DFT results

HfTiSi₂ (No. 11), (010) surface plane, film 7.4 angstroms in thickness
functional: DFT (PBEsol)
mean nearest-neighbor separation: 2.483 angstrom
separation of the film's two opposite outermost atomic planes: 5.719 angstrom
closest atom–atom distance: 2.362 angstrom

Mn₃AlC (No. 221)
functional: PW91
electronic DOS in a window of about ±0.4 eV centered on the Fermi energy: 0.809 states/eV per atom
near-E_F spin polarization: -27.65 %
maximum local spin moment: 1.235 Bohr magnetons
measured: ordered moment = 1.25 μB (perovskite type, for Mn)

LaLuO3, (11-20) film, about 8 Å thick (on the ordered crystal's own axes), with Al for the outermost La
functional: DFT (PBE)
mean nearest-neighbor separation: 1.958 angstrom
distance between the outermost atomic planes: 6.600 angstrom
nearest-neighbor distance between a substituted site and the rest of the film: 1.766 angstrom

GaAl3N4 (P-42m), Sn substituting for Ga, under -3% of biaxial strain in the (001) plane, 1 in 4
functional: DFT (PBEsol)
lattice constant a: 4.275 angstrom
lattice parameter c: 4.607 angstrom
⟨d_NN⟩ (dopant site, 4-fold coordination): 2.046 angstrom
relative variation of the volume per atom: 1.396 %

Ta2NbN3 (P-6), S substituting for N, 1 in 18
functional: DFT (r2SCAN)
remark: doubtful: it includes the strain energy of another functional's geometry
energy of substitution: 3.59 eV

gamma-nickel
functional: DFT (PBEsol)
B_0: 231 GPa
measured: bulk modulus = 186 GPa (fcc)

BaMg₄Si₃ (No. 123), neutral Mgᵢ defect, 32-atom simulation cell, with respect to the elemental phases
functional: PET-MAD-S 1.6 (machine-learned potential)
defect formation energy: 1.33 eV

HfGe₃Si₄O₁₆ (No. 1)
functional: DFT (PBE)
remark: doubtful: it includes the strain energy of another functional's geometry
enthalpy of formation: -2.31 eV/atom

CdZnS₂ (No. 160), neutral V_Zn defect, 28-atom simulation cell, with respect to the elemental phases
functional: PET-OMat-S (machine-learned potential)
defect formation energy: 4.08 eV

griceite (lithium fluoride), neutral V_Li defect, lithium-rich, 54 atoms/cell
functional: DFT (r2SCAN)
remark: doubtful: it includes the strain energy of another functional's geometry
defect formation energy: 7.34 eV

indium pyrosilicate (No. 12), (110) surface plane, film 15.7 angstroms in thickness
functional: PBE+D3
E_vac − E_CBM: 5.08 eV

PbBr2 (Cmce), sheet, 2 layers
functional: rev-vdW-DF2
cleaving energy: 0.16 J/m²

Fe2PtNi9 (P-3m1)
functional: DFT (r2SCAN)
calculated band gap E_g: 0.00 eV

W₂SeS₃ (No. 8)
functional: AM05
remark: doubtful: it includes the strain energy of another functional's geometry
WS₂–WSe₂ mixing energy (R3m endmembers as reference): 0.682 meV/atom

GeBi4Te7 (P-3m1), neutral Ge-on-Bi antisite (site 1 of 2), 36-atom cell
functional: r2SCAN+rVV10
calculated max. energy gap near E_F: 0.677 eV
calculated E_LUMO − E_HOMO: 0.000 eV
measured: undoped GeBi4Te7 (layered, alternating Bi2Te3 quintuple and GeBi2Te4 septuple layers, PbBi4Te7 type, P-3m1): band gap = 0.17 eV (single crystal, 23 K, ARPES)

IrPtGe₂ (No. 31), (100) surface plane, film 3.6 angstroms in thickness
functional: DFT-LDA
WF: 4.97 eV

Ca₃MgF₈ (No. 221)
functional: DFT (PBEsol)
Γ-point frequency of the computational cell's topmost phonon branch: 416.1 cm-1

Sc₂GaN₃ (No. 71), (010) surface plane, film 6.7 angstroms in thickness
functional: DFT (r2SCAN)
E_vac − E_CBM: 2.79 eV

Li₂AgCd (No. 216), (100) surface plane, film 4.6 angstroms in thickness
functional: DFT (PBEsol)
WF: 3.55 eV

lanthanum orthoferrite (No. 167)
functional: DFT (r2SCAN)
magnetization M: 0.80 μB per atom
measured: LaFeO3 (orthorhombic perovskite, Pnma): saturation moment per atom = 0.0088 μB (single crystal, in a saturating field, weak ferromagnetic moment of canted antiferromagnet, bulk)

SnGeSe2 (P21/m)
functional: DFT-LDA
electron effective mass: 0.20 m0

Mg₂CdHg₃S₆ (No. 8)
functional: DFT (r2SCAN)
D_calc: 5.341 g cm⁻³
mean nearest-neighbor separation: 2.497 angstrom
lattice constant a: 7.153 angstrom
cell length b: 12.39 angstrom
lattice parameter c: 7.112 angstrom
β angle of the conventional unit cell: 109.6 deg

Ti2SiGe (C2/m), (100) surface, 6.5 Å film
functional: DFT (r2SCAN)
remark: doubtful: it includes the strain energy of another functional's geometry
surface energy γ: 1.01 J/m²

MgSiO3 (R3c), (11-20) surface, 9.8 Å film
functional: DFT (PBEsol)
remark: doubtful: it includes the strain energy of another functional's geometry
surface energy γ: 1.62 J/m²

Ge (P43212), (001) surface, 10.5 Å film, hydrogen-capped
functional: DFT (PBEsol)
E_surf with the bulk solid and H₂ molecules as reference states: 0.509 J/m²

In₂Ga₂AlN₅ (No. 160), neutral Al_In defect (site 2 of 2), cell size N_atoms = 40
functional: DFT-LDA
average outward displacement of the defect's nearest neighbors: -0.133 angstrom
largest displacement of a host atom: 0.139 angstrom

beta-trisilicon tetranitride, C_N defect (site 2 of 2), 6.25% C doping
functional: DFT (r2SCAN)
lattice constant a: 7.665 angstrom
lattice parameter c: 2.901 angstrom
⟨d_NN⟩ (dopant site, 3-fold coordination): 1.814 angstrom
relative variation of the volume per atom: 1.454 %

Ba₂HfO₄ (No. 139), (001) surface plane, film 6.8 angstroms in thickness
functional: HSE06@PBE
calculated band gap E_g: 3.89 eV

Ni2In3 (P-3m1), (10-10) surface, 3.8 Å film
functional: SevenNet-l3i5 (machine-learned potential)
surface energy γ: 0.89 J/m²

Zn₂HgSeTe₂ (No. 156), Ga_Zn defect (next to 3 Se and 1 Te), site fraction 1/8
functional: DFT-LDA
remark: doubtful: the moment doesn't fit the electron count, so bands are partly filled on this k-mesh
total magnetization of the cell: 0.552 Bohr magnetons
maximum local spin moment: 0.099 Bohr magnetons

rutile vanadium(IV) oxide (No. 136), (100) surface plane, film 11.4 angstroms in thickness
functional: DFT (PBEsol)
remark: doubtful
electronic DOS in a window of about ±0.2 eV centered on the Fermi energy: 0.660 states/eV per atom

chalcopyrite silver aluminium telluride, (110) surface plane, film 6.6 angstroms in thickness
functional: DFT (PBEsol)
ionisation energy: 5.41 eV